Simulation summary

Crystal  Space group  Functional  Result  measured
ilmenite-type TiSnO3  -  HSE06+D3  calculated E_g 1.7 eV  band gap 1.82 eV (powder, diffuse reflectance)
CuInMo2O8  C2/c  HSE06 hybrid DFT  calculated direct gap E_g^dir 1.30 eV; calculated fundamental gap including spin–orbit effects 1.18 eV  -